Computed values

strontium lutetium oxide SrLu$_2$O$_4$ in Fd-3m, No. 227
functional: DFT-PBEsol
computed smallest direct gap: 3.368 eV

cubic perovskite CsMgCl3 in Pm-3m, at 1 GPa
functional: DFT (LDA)
computed smallest direct gap: 3.841 eV
lab value: CsMgCl3 (P63/mmc) at ambient pressure: band gap 8.5 eV

Mg$_6$SSe$_2$Te$_3$ in Pm, No. 6
functional: MN15-L
computed smallest direct gap: 2.476 eV

CdHg2Zn2Te5 in R3m
functional: DFT (LDA)
computed smallest direct gap: 0.320 eV

chalcopyrite ZnSnN$_2$ in I-42d, No. 122, +1% (001) biaxial strain, out-of-plane dimension fixed
functional: mTASK
computed smallest direct gap: 0.756 eV

monoclinic ClN$_{3}$Pb in P2$_{1}$/m, ε_[001] = +2.4%, uniaxial
functional: HISS
computed smallest direct gap: 4.179 eV

Hg$_2$Zn$_3$Se$_4$Te in R3m, No. 160, at p = 6 GPa
functional: r2SCANh
computed smallest direct gap: 0.802 eV

In2BAs2Sb in Imm2
functional: DFT-HSE06
computed smallest direct gap: 0.720 eV

α-Bi$_2$Te$_3$
functional: HSE06+D3
computed smallest direct gap: 0.862 eV
lab value: smallest direct gap 0.18 eV

platinum selenide PtSe$_2$ in Fd-3m, No. 227, constrained to the PtS$_2$ lattice
functional: HSE12
computed smallest direct gap: 1.531 eV

zinc vanadium oxide ZnV$_2$O$_6$ in C2, No. 5, +0.75% (100) biaxial strain
functional: DFT-HSE06
computed smallest direct gap: 4.192 eV
lab value: unstrained ZnV2O6 (C2/m): smallest direct gap 2.6 eV (powder, diffuse reflectance)

InAlPAs in P3m1, No. 156
functional: DFT-r2SCAN
computed smallest direct gap: 1.704 eV